Simulation summary

Within DFT (PBEsol), B-niobium(V) oxide (C2/c) (+1.6% uniaxial strain parallel to [010]) is found to have a mean atomic volume of 12.1 Å³/atom. In experiments on unstrained Nb2O5 (C2/c), the volume is 11.91 Å³/atom (diffraction). CdHgBeTe3 (P3m1) (+0.75% uniaxial strain parallel to [1-100]) was studied in DFT (PBE), where its lattice parameter a equals 4.475 Å, its lattice parameter c equals 11.02 Å, its theoretical density equals 6.157 g/cm^3, its average nearest-neighbor distance ⟨dNN⟩ equals 2.656 Å, its shortest Te nearest-neighbour distance equals 2.423 Å and its distance from Te to its farthest first-shell neighbor equals 2.838 Å.